| Compound | Space group | Case | Functional | Remark | Result | experimental value |
|---|---|---|---|---|---|---|
| rhombohedral Ni4PdCo2 (11-20) | R-3m | slab thickness = 5.0 Å | r2SCAN | - | work function 4.4 eV | - |
| Zn2WO4 | C2/c | (001) surface, 8.7 Å film | PET-MAD-S 1.6 (machine-learned potential) | doubtful: the cells may differ in a second way, such as a distortion that only some of them made, so their differences needn't come from the stated change | surface formation energy 0.8 J/m2 | - |
| MgSc2Se4 | P-42m | - | HSE06 | - | theoretical bandgap 3.2 eV | MgSc2Se4 (Fd-3m): optical gap 2.3 eV (a weak edge, below a stronger one near 2.8 eV, at 295 K, from a Tauc plot of absorption, on a powder) |
| monoclinic Pd2La2Mg3 (100) | C2/m | slab thickness = 9.6 Å | r2SCAN | - | average nearest-neighbour interatomic distance 2.763 angstrom; slab thickness d between the centres of the outermost atoms 7.726 angstrom; separation of the closest pair of atoms 2.665 angstrom | - |
| ZrTi2Nb6 | C2/m | (010) surface, 6.9 Å film | r2SCAN | - | surface formation energy 2.0 J/m2 | - |
| V2Ta3C5 | - | film, in (100) orientation,, approx. thickness: 9 Å, orientation: {211} (parent cubic basis) | v2-sregTM | - | theoretical bandgap 0.0 eV | - |
| rhombohedral La2GeI2 | R-3m | - | r2SCAN+D3(BJ)-ATM | - | mean atomic volume 38 A^3/atom | volume 37.51 Å³/atom (diffraction) |
| monoclinic PdGdKO3 | C2/m | neutral interstitial Pd, 36 atoms per supercell, pure elements as reference | SevenNet-0 (machine-learned potential) | - | ΔEf 1.9 eV | - |
| In5Bi | R32 | neutral In-on-Bi antisite, 24-atom cell | HSE06 | - | density of electronic states g(E) within roughly 0.4 eV on either side of the Fermi level 0.427 states/eV per atom | - |
| AuSb2S2 | - | Te substituting for Sb (5-fold site) in a sheet, 1 in 8 | r2SCAN | - | theoretical energy of the lowest unoccupied state relative to the highest occupied state 0.000 eV | - |
| cubic Pd6AgYO8 | Pm-3 | neutral O-site vacancy, 32 atoms per supercell, pure elements as reference | r2SCAN | - | ΔEf 2.9 eV | - |
| monoclinic Au12Ba | C2/m | Cd-for-Au substitution (site 2 of 3), substitution level 1/24 | r2SCAN | - | lattice parameter a 11.13 angstrom; lattice constant b 9.509 angstrom; unit-cell edge length c 5.693 angstrom; doped-site bond distance d_avg, averaged over the 14 nearest neighbours 3.148 angstrom; relative variation of the volume per atom 0.477 % | - |